First-principles data

We ran HSE06@PBE on GeCN2O (No. 4) and found that its computed minimum vertical band gap is 5.762 eV. When Li2Ag4ZnPb (No. 166) (-1.2% (0001) biaxial strain) is calculated with PET-OMat-S (machine-learned potential), the volume per atom is 17.8 Å³/atom. When Eu3Ir3Sb4 (No. 220) is calculated with PBE+U, the formation energy is -0.51 eV atom⁻¹. We ran rigid-ion Morse (force field) on infinite-layer CaCoO2 (No. 123) (uniaxially strained by -1.6% along [100]) and found that its E_strain is 1.933 meV atom⁻¹ and its uniaxial tensile stress (negative in compression) is -3.243 GPa. We ran r2SCAN on Li5VF8 (Cmmm) and found that its computed k-mesh bandgap (can be wider than the actual bandgap, values under 0.1 eV given as 0) is 1.08 eV. When a sheet of In5GaSe6 is calculated with TPSS, the computed band gap is 1.61 eV. Measurements on Ga1.5Al0.5O3 (alloy, monoclinic beta, C2/m) find a band gap of 5.15 eV (film, XPS energy loss onset). When ordered Ga1.5Al0.5O3 (No. 8) (uniaxially strained by -1% along [010]) is calculated with HSE06@PBE, the computed band gap is 4.52 eV. When LuCoMnO4 (No. 160) is calculated with PBE (remark: doubtful), the density of states within about 0.2 eV of the Fermi energy is 0.143 states/eV per atom and the near-E_F spin polarization is -46.49 %. When VTiCN (No. 123) is calculated with PBEsol, the density of states within about 0.2 eV of the Fermi energy is 0.510 states/eV per atom and the Fermi velocity averaged over the Fermi surface is 5.060 10⁵ m/s. We ran PBEsol on ordered W0.5Mo0.5O3 (No. 4) (uniaxially strained by +1.5% along [100]) and found that its uniaxial tensile stress (negative in compression) is 1.456 GPa. We ran PBE on CuAlO2 (copper aluminum oxide) (No. 122) ((001) plane strained biaxially by +2.4%, remaining dimensions unchanged) (remark: doubtful) and found that its density of states within about 0.2 eV of the Fermi energy is 0.084 states/eV per atom. We ran LDA on SnPbHf2O6 (No. 38) and found that its volume per atom is 13.7 Å³/atom. When MgGeN2 (R3m) is calculated with PBEsol (remark: doubtful: the gap is so narrow that the bands may be inverted), the hole effective mass m_h* harmonically averaged over directions is 0.290 m₀. When TaVS2 (R-3m) is calculated with SevenNet-l3i5 (machine-learned potential) (remark: doubtful: it relaxed to a cell whose proportions differ from the given one's by over 8%), the formation energy is -0.56 eV atom⁻¹. We ran r2SCAN on TaVN2 (No. 25) (uniaxially strained by -3% along [100]) and found that its density of states within about 0.2 eV of the Fermi energy is 0.087 states/eV per atom, its E_strain is 24.52 meV atom⁻¹ and its uniaxial tensile stress (negative in compression) is -27.30 GPa. We ran LDA on Mg5ZnO6 (No. 8) and found that its hole effective mass m_h* harmonically averaged over directions is 2.453 m₀. When ordered Cd0.5Zn0.5Se (No. 160) (+1% (0001) biaxial strain) is calculated with LDA, the lattice strain Δd/d_0 of the (0001) planes is -0.788 %. We ran PBE+D3(BJ) on W2Mo2S5Se3 (Pm) (-1.2% uniaxial strain along [100]) and found that its hole effective mass m_h* harmonically averaged over directions is 0.813 m₀, its E_strain is 1.822 meV atom⁻¹ and its uniaxial tensile stress (negative in compression) is -2.571 GPa. When FePtB (No. 69) (lattice parameters set to FeCoB values) is calculated with LDA, the density of states within about 0.2 eV of the Fermi energy is 0.886 states/eV per atom, the near-E_F spin polarization is -28.42 % and the highest spin moment of any atom is 1.012 μ_B. Experimentally, CaH2 (Pnma) has a volume of 12.25 Å³/atom (150 K, diffraction). We ran PBEsol on CaH2 (calcium hydride) (No. 225) and found that its volume per atom is 12.9 Å³/atom. We ran EAM (force field) on Ti3Mo3Co7 (No. 160) (remark: without LO-TO splitting) and found that its highest optical phonon frequency at Γ is 374 1/cm. We ran PBE+D3(BJ) on AlBN2 (No. 187) (remark: doubtful) and found that its cell parameter along the c axis is 6.846 Å. We ran HSE06@PBE on Pb2HfSnO6 (No. 25) and found that its computed band gap is 3.84 eV. When MgCo3O4 (No. 156) is calculated with PBEsol (remark: not the ground state), the formation energy is -1.09 eV atom⁻¹. When ordered CdS0.2Se0.4Te0.4 (No. 44) is calculated with r2SCAN, the hole effective mass m_h* harmonically averaged over directions is 0.234 m₀. When W2MoSi6 (No. 12) (+1% (010) biaxial strain) is calculated with r2SCAN, the volume per atom is 13.6 Å³/atom. We ran PBEsol+D3(BJ) on ordered CdTe0.5Se0.5 (No. 115) (-3% (001) biaxial strain) and found that its frequency of the lowest Γ-point optical mode (negative values denote imaginary frequencies) is 13.06 1/cm. When ordered Zr0.5Ti0.5Si (No. 31) (-3% (001) biaxial strain) is calculated with PBE, the volume per atom is 15.6 Å³/atom. We ran PBE on ordered In0.5Al0.5P (No. 156) and found that its frequency of the lowest Γ-point optical mode (negative values denote imaginary frequencies) is 75.40 1/cm and its ε_∞ (isotropic average) is 9.253. When Hf4NbN5 (No. 166) is calculated with r2SCAN, the formation energy is -1.74 eV atom⁻¹. We ran r2SCAN on ordered Ba0.5Ca0.5ZrO3 (No. 123) and found that its volume per atom is 14.4 Å³/atom. When PtPdNi2Ge4 (Pm) (-1.5% uniaxial strain along [010]) is calculated with PBEsol, the volume per atom is 14.6 Å³/atom.